When SiGe7 (P3m1) is calculated with DFT-LDA (remark: doubtful: the gap is so narrow that the bands may be crossed or inverted), the theoretical Eg (direct) is 0.053 eV.
As measured, ZnO (P63mc) has a band gap of 3.37 eV (powder, 10 K, photoluminescence). We ran HSE on ZnO (P4/mmm) and found that its theoretical bandgap energy is 1.24 eV.
We ran GGA-PBEsol on Ba₂BiPbN₆ (C2/m) (lattice parameters set to Ba₂BiPbO₆ values) and found that its average DOS within approximately ±0.2 eV of the Fermi level is 1.379 states/eV per atom.
When Zn₄STe₂Se (Pmm2) is calculated with r²SCAN, the ΔHf is -0.69 eV atom⁻¹.
We ran DFT-LDA on IrMoO4 (Cmmm) (at 5 GPa) (remark: not the ground state) and found that its Fermi-level density of states is 0.527 states/eV per atom and its largest on-site spin moment is 0.000 Bohr magnetons.
We ran PBE+D3(BJ) on VW₂MoSe₈ (P3m1) and found that its net magnetization is 0.07 Bohr magnetons per atom.
We ran SevenNet-l3i5 (machine-learned potential) on Ba2HfPbO6 (I4/m) and found that its mean atomic volume is 15.6 Å³ per atom.
When W₃GaC (Pm3̄m) is calculated with GGA-PBE, the mean atomic volume is 14.3 Å³ per atom.
When Y₃Sc₂Al₂N₇ (R3m) is calculated with PET-OMat-S (machine-learned potential), the c44 is 108.8 GPa, the polycrystalline Poisson's ratio ν (Hill average) is 0.261, the aggregate compressional wave velocity VP is 7.888 km/s, the polycrystalline transverse sound velocity is 4.486 km/s and the Debye temperature ΘD from the average sound velocity is 648.8 K.
When MnCoB (Fmmm) is calculated with GGA-PBE, the mass per unit volume is 7.762 g/cm^3, the ⟨dNN⟩ is 2.136 Å, the lattice parameter a is 4.184 Å, the length of lattice vector b is 7.060 Å, the c-axis length is 7.223 Å and the ⟨d⟩ from the Mn site to its 15 NNs is 2.482 Å.
Measurements on AgBiSe2 (R-3m) find a volume of 24.77 Å³/atom (diffraction). When rhombohedral silver bismuth selenide (R3̄m) is calculated with GGA-PBEsol, the mean atomic volume is 23.8 Å³ per atom.
Experimentally, unstrained LiZnP (F-43m) has a volume of 16.08 Å³/atom (diffraction). When half-Heusler lithium zinc phosphide (-2% biaxial strain parallel to (001)) is calculated with PET-OMAD-S (machine-learned potential), the mean atomic volume is 14.8 Å³ per atom.